Calculated properties

Cd(SCN)2 [C2/m]; r2SCAN+D4; formation energy per atom 0.05 eV atom⁻¹ [observed: Cd(SCN)2 (phase not stated): formation enthalpy 12.43 kcal/mol (298 K)]
Bi2ClF5 [Cm]; optB86b-vdW; formation energy per atom -2.25 eV atom⁻¹
Cs2GeF6 [Fm-3m]; HSE06; volume 21.1 A^3/atom [observed: volume 20.18 Å³/atom (diffraction)]
ThSbTe [Immm]; r2SCAN; −ε′/ε″ (633 nm) 0.00; reflectivity at 633 nm 32 %; luminous transmittance in daylight (10 nm film) 40 %
ClNSc2 [P63/mmc]; r2SCAN+rVV10; theoretical density 3.96 g/cm^3; ΔE vs. competing phases 82 meV atom⁻¹; cohesive energy 5.58 eV atom⁻¹; N(E_F) 0.22 per eV per atom
intermetallic Au3Zn [I4/mmm]; r2SCAN; volume 16.6 A^3/atom [observed: Au3Zn (Cmce): volume 16.26 Å³/atom (diffraction)]
chalcopyrite CuAlS2 [I-42d], temperature: 300, mass of: Al, mass: 69.7; Boltzmann equation in r2SCAN, with Al's mass set to 69.7; coherence fraction κ_C/(κ_P + κ_C) at 300 K from r2SCAN BTE calculations with one element's mass modified 1 %; relative weight of four-phonon processes in the scattering of heat-conducting phonons at 300 K after changing the mass of one atomic species (r2SCAN Boltzmann transport) 15 %; phonon mean free path at 50% cumulative lattice thermal conductivity at 300 K (BTE, r2SCAN, one element's mass changed) 188.2 nm
MgSi2O5 [P2/c]; r2SCAN; volume 14.5 A^3/atom
ordered Mg0.5Zn0.5Ga3 [Fm-3m]; anisotropic Eliashberg theory in PBEsol; T_c (aniso. Eliashberg) 4.7 K
Sc2MgIn [Fm-3m]; r2SCAN; magnetic moment per atom 0.00 Bohr magnetons per atom
calcium indium antimonide (Ca5In2Sb6) [Pbam]; HSE06; calculated band gap 0.65 eV [observed: optical gap 0.64 eV (Ca5Ga2As6 type, optical absorption)]
intermetallic Lu4PdGa12 [Im-3m]; PBEsol, quasi-harmonic to first order; DFT-PBEsol average linear TEC in the range 300–1000 K 16.2 ppm/°C; orientationally averaged linear TEC α at T = 300 K (GGA-PBEsol) 15.6 ppm/°C; Grüneisen γ (PBEsol, 300 K) 1.82; α_V B_T (300 K, PBEsol) 4.16 MPa/K
HgS4Sb2 [C2/m]; r2SCAN, of the electrons alone; birefringence Δn 0.535; refr. index 3.036
TiSi (titanium monosilicide) [Cmcm]; r2SCAN; r2SCAN electron-phonon resistivity at 300 K in the lowest-resistivity direction 15.02 μΩ-cm; resistivity ratio of the least conductive to the most conductive direction at the r2SCAN level 1.28; Ziman resistivity ρ_e-ph at T = 77 K (r²SCAN) 1.30 μΩ-cm; phonon-limited (1/ρ)(dρ/dT) at T = 300 K from r2SCAN 0.42 % per K; τ_Drude (300 K, r2SCAN) 30.5 fs; intraband plasma energy at the r2SCAN level 3.07 eV
actinium tin germanide (AcSnGe) [Cmcm]; r2SCAN; formation energy per atom -0.67 eV atom⁻¹
yttrium zirconium oxide (Y2Zr3O9) [P1]; HSE06; clamped-ion dielectric permittivity ε(∞) 4.21; lowest zone-centre optical mode frequency 78 cm⁻¹; highest zone-centre vibrational frequency including the LO shift 812 cm⁻¹; mean polar phonon frequency 137 cm⁻¹
tantalum rhodium hydride (Ta3RhH) [Ama2]; r2SCAN+rVV10; formation energy per atom -0.27 eV atom⁻¹
potassium tin antimonide (KSnSb) [R-3m]; r2SCAN+rVV10; magnetic moment per atom 0.00 Bohr magnetons per atom
CrB-type VB [Cmcm]; r2SCAN; solar absorptance of a flat surface 43 %; −ε′/ε″ (450 nm) 0.00; reflectivity at 450 nm 47 %; reflectance contrast between polarisations at 450 nm 6 points
RbAsH2 [Pc]; HSE06; calculated band gap 2.64 eV
scandium boride (Sc3B4) [R-3m]; r2SCAN; lowest Drude plasma frequency in any crystal direction 3.30 eV; ω_p (maximum over directions) 4.65 eV; rms electron velocity at the Fermi level 3.98 10⁵ m/s; resistivity × mean free path (ρλ) 11.7 10⁻¹⁶ Ω m²; ρ × λ (best axis) 9.6 10⁻¹⁶ Ω m²; ρ × λ (worst-case axis) 21.1 10⁻¹⁶ Ω m²
Al3AsSSe2 [Amm2]; r2SCAN+rVV10 with independent particles and HSE06's gap, where absorption reaches 1 per μm (remark: 0.71 eV above the gap); photon energy at α = 1 × 10⁴ cm⁻¹ 3.55 eV
intermetallic Zr3Os [Fm-3m]; PBE; theoretical density 9.88 g/cm^3; ΔE vs. competing phases 132 meV atom⁻¹; cohesive energy 6.90 eV atom⁻¹; N(E_F) 1.38 per eV per atom
lanthanum zirconium tantalum oxide (LaZrTaO6) [P321]; PBEsol; formation energy per atom -3.30 eV atom⁻¹